Calculated properties

Li₆NBr₃ [No. 87], ε = -4.5% along [100], all other strain components zero by PBE → calculated Eg^dir 2.472 eV
HfZrTi2O8 [Cm] by HSEsol → calculated Eg^dir 5.035 eV
YInN₂ (yttrium indium nitride) [No. 6] by HSE06 → calculated Eg^dir 2.168 eV
Sr2ZnS3 [Pnma], -1.2% biaxial strain in the (001) plane by HSE06@PBE → calculated Eg^dir 3.526 eV
ZnO (zinc oxide), nanosheet, biaxially strained in plane by +3% by PBEsol → calculated Eg^dir 3.005 eV
Na2NiO2 [Immm], +3% uniaxial strain along [100], other dimensions held by PBEsol → calculated Eg^dir 0.958 eV
Ta₂O₅ (tantalum oxide) [No. 25], shear strain of +1.5% between the [001] and [100] directions by r2SCAN → calculated Eg^dir 3.141 eV [measured: unstrained Ta2O5 (Amm2): band gap = 4.0 eV (powder, diffuse reflectance)]
WSSe [No. 187] by HSE03 → calculated Eg^dir 1.289 eV [measured: WSSe (alloy, P63/mmc): optical gap = 1.77 eV (1 layer, micro-photoluminescence peak)]
HfMoO₅ (hafnium molybdenum oxide) [No. 107], under an applied pressure of 7.5 GPa by HSE06@PBE → calculated Eg^dir 2.859 eV
Ca₂BiTaO₆ (calcium bismuth tantalum oxide) [No. 25] by PBE0 → calculated Eg^dir 3.719 eV
KSbO₃ [No. 148] by HSE06 → calculated Eg^dir 4.777 eV
ordered Hf₀.₅Zr₀.₅S₂ [No. 164], uniaxially strained by -1.5% along [11̄00] by GLLB-SC → calculated Eg^dir 2.384 eV
zinc-blende AlAs [No. 216] by optB86b-vdW → calculated Eg^dir 1.857 eV [measured: smallest direct gap = 3.0 eV (298 K)]
ordered Sn₀.₅Ge₀.₅O₂ [No. 65] by GW (G₀W₀@PBE) → calculated Eg^dir 2.092 eV
K2Te [Fm-3m], at 4 GPa by HSE06 → calculated Eg^dir 3.475 eV
wurtzite MgO [No. 186] by B3LYP → calculated Eg^dir 5.585 eV [measured: MgO (Fm-3m): band gap = 8.0 eV (probably optical gap)]
ordered Ga₀.₇₅Al₀.₂₅N [No. 6] by HSE03 → calculated Eg^dir 3.510 eV [measured: Ga0.75Al0.25N (alloy, P63mc): band gap = 3.95 eV (film, 106 nm, 300 K, spectroscopic ellipsometry)]
Ca₂AsF [No. 164] by HSE06@PBE → calculated Eg^dir 0.608 eV
cubic ZnS, biaxial ε∥ = -0.5%, (111) plane by PBEsol → calculated Eg^dir 2.089 eV [measured: unstrained ZnS (zinc blende, F-43m): band gap = 3.7 eV]
Y₂Sc₂InN₅ (yttrium scandium indium nitride) [No. 160] by LDA → calculated Eg^dir 1.150 eV
WTeMoO₉ [No. 156], shear strain of +4.5% between the [0001] and [11̄00] directions by PBE0@PBE → calculated Eg^dir 4.024 eV
SiGe [Pm] by WC → calculated Eg^dir 0.359 eV
MoSTe [No. 160], biaxial ε∥ = +2.4%, (0001) plane by GW (G₀W₀@PBEsol) → calculated Eg^dir 1.535 eV
Na₂Se (sodium selenide) [No. 194], under an applied pressure of 0.5 GPa by PBE0+D4 → calculated Eg^dir 2.633 eV